Calculated properties

DFT-PBE predicts that magnesium oxide (MgO) [Fm-3m, No. 225] has an a of 4.256 Å, a calculated density of 3.473 g/cc, an average nearest-neighbor distance ⟨d_NN⟩ of 2.128 Å and an average distance between O and its 6 nearest neighbours of 2.128 Å. In the lab, it shows a = 4.208 Å and a density of 3.58 g/cm³ (periclase, 298 K).
MACE-MPA-0+D3(BJ) (machine-learned potential) gives ordered InP₀.₈As₀.₂ [I-4m2, No. 119] a compression modulus of 70 GPa.
DFT-PBEsol gives the (11-20) ordered Sn₀.₅Ge₀.₂₅Si₀.₂₅ surface [R3m, No. 160] (8.7 Å film, hydrogen-capped) an IP of 4.60 eV.
DFT-PBEsol predicts that selenium at the bromine position (Se_Br) (3-fold site) in Y₂CdP₂Br₂ [R3m, No. 160] (25% Se) has a calculated largest energy gap near the Fermi level of 0.219 eV and a calculated energy gap between occupied and unoccupied states of 0.000 eV.
DFT-r2SCAN gives a two-dimensional structure of PtSeTe an electron effective mass m* of 0.90 m_0.
DFT-r2SCAN gives the (101) Cu₂TlTe₂ surface [I4/mmm, No. 139] (7.8 Å film) an E_vac − E_F of 5.22 eV.
BLYP gives the (0001) Cu₃Sn surface [P6₃/mmc, No. 194] (6.3 Å film) (remark: doubtful: it includes the strain energy of another functional's geometry) a surface energy of 0.28 J/m^2.
PBE+D3(BJ) gives a two-dimensional structure of HfSeS [P3m1, No. 156] (1 layer) an average nearest-neighbor distance ⟨d_NN⟩ of 2.589 Å, a geometric thickness (center to center of the outermost atoms) of 3.041 Å and an a of 3.673 Å.
DFT-PBEsol gives ScNbC₂ [R-3m, No. 166] a ΔH_f of -0.70 eV/atom.
DFT-PBEsol gives the neutral carbon self-interstitial (Cᵢ) in MoSiC₂ [P6₃mc, No. 186] (32-atom cell, from the pure elements) a formation enthalpy of 2.31 eV.
PET-MAD-S 1.6 (machine-learned potential) predicts that a neutral germanium monovacancy (V_Ge) (next to 6 Te) in SnGe₂SeTe₂ [P3m1, No. 156] (24-atom cell, from the pure elements) (remark: doubtful: it includes the strain energy of another functional's geometry) has a formation enthalpy of 0.07 eV.
DFT-HSE06 predicts that neutral antisite aluminum on the scandium sublattice (Al_Sc) in ordered Sc₀.₂₅Ga₀.₅Al₀.₂₅N [P-42m, No. 111] (32-atom cell) has a calculated largest energy gap near the Fermi level of 3.909 eV and a calculated energy gap between occupied and unoccupied states of 3.909 eV.